DFT results

Calculations on a Cl substitutional on Br (5-fold site) in sodium iron bromide Na$_{2}$FeBr$_{4}$ [Cmmm] (6.25% Cl-doped) with r2SCAN+rVV10 (remark: doubtful: the cells may be in different spin or electronic states, so their differences needn't come from the stated change) yield a theoretical largest energy gap near the Fermi level of 1.014 eV and a theoretical HOMO-LUMO gap of 1.014 eV.

Calculations on Cd5S4Se [R-3m] with HSE06 hybrid DFT yield a theoretical largest energy gap near the Fermi level of 0.699 eV and a theoretical HOMO-LUMO gap of 0.699 eV.

Calculations on SnPb$_{4}$Se$_{4}$Te [Cm] with r2SCAN meta-GGA yield a theoretical largest energy gap near the Fermi level of 0.531 eV and a theoretical HOMO-LUMO gap of 0.531 eV. Measurements on SnPb4Se4Te (alloy, Fm-3m) find a band gap of 0.14 eV (300 K, handbook value).

With HSE06 hybrid DFT, we obtain for a Pt substitutional on Zn in zincite (ZnO) (1/18 substitution) a theoretical largest energy gap near the Fermi level of 1.661 eV, a theoretical HOMO-LUMO gap of 1.661 eV, a M$_{tot}$ per cell of 2 Bohr magnetons and a maximum local spin moment of 1.319 Bohr magnetons. In experiments on undoped ZnO (P63mc), the band gap is 3.2 eV (bulk).

Calculations on KLaIn2Cl6 [R3] with HISS yield a theoretical largest energy gap near the Fermi level of 4.814 eV and a theoretical HOMO-LUMO gap of 4.814 eV.

Calculations on In$_{2}$ZnS$_{2}$Se$_{2}$ [P1] with GW (G0W0@r2SCAN) yield a theoretical largest energy gap near the Fermi level of 2.235 eV and a theoretical HOMO-LUMO gap of 2.235 eV.

Calculations on ordered Cd$_{0.25}$Zn$_{0.75}$Te [P$\bar{4}$m2] with r2SCAN+D3(BJ)-ATM+SOC yield a theoretical largest energy gap near the Fermi level of 1.274 eV and a theoretical HOMO-LUMO gap of 1.274 eV.

Calculations on an Y substitutional on W (6-fold site) in triclinic W$_{2}$La$_{2}$O$_{9}$ (1/4 substitution) with DD-r2SCANH yield a theoretical largest energy gap near the Fermi level of 3.419 eV, a theoretical HOMO-LUMO gap of 3.419 eV, a M$_{tot}$ per cell of 3 Bohr magnetons and a maximum local spin moment of 0.840 Bohr magnetons.

Calculations on the yttrium scandium aluminum nitride YScAl$_{2}$N$_{4}$ [P2/m] with HSE06 hybrid DFT yield a theoretical largest energy gap near the Fermi level of 1.749 eV and a theoretical HOMO-LUMO gap of 1.749 eV.

Calculations on Zn$_{6}$Cd$_{2}$S$_{5}$Te$_{3}$ [P3m1] with B3LYP yield a theoretical largest energy gap near the Fermi level of 0.821 eV and a theoretical HOMO-LUMO gap of 0.821 eV.

Calculations on Ag2ZnI4 [Pmn21] with GW (G0W0@r2SCAN) yield a theoretical largest energy gap near the Fermi level of 3.618 eV and a theoretical HOMO-LUMO gap of 3.618 eV.

With BLYP, we obtain for the sodium cadmium manganese chloride Na$_{2}$CdMnCl$_{6}$ [R3] a theoretical largest energy gap near the Fermi level of 1.960 eV and a theoretical HOMO-LUMO gap of 1.960 eV.

With HSE06 hybrid DFT, we obtain for rutile SnO2 [P42/mnm] a theoretical largest energy gap near the Fermi level of 2.797 eV and a theoretical HOMO-LUMO gap of 2.797 eV. In the lab, it shows a band gap of 3.6 eV (bulk).

With r2SCAN meta-GGA, we obtain for As substituting for Te (site 2 of 3) in Cd3SeTe2 [P-4m2] (1 in 8) a theoretical largest energy gap near the Fermi level of 0.827 eV and a theoretical HOMO-LUMO gap of 0.000 eV.

Calculations on a Si substitutional on Sn in SnZn$_{2}$GeAs$_{4}$ [I$\bar{4}$] (1/5 substitution) with HSE06 hybrid DFT yield a theoretical largest energy gap near the Fermi level of 0.937 eV and a theoretical HOMO-LUMO gap of 0.937 eV.

With r2SCAN+D3(BJ)-ATM, we obtain for a neutral Te-on-I antisite in Cs4TeHI [I4mm] (35-atom cell) a theoretical largest energy gap near the Fermi level of 2.685 eV and a theoretical HOMO-LUMO gap of 0.000 eV.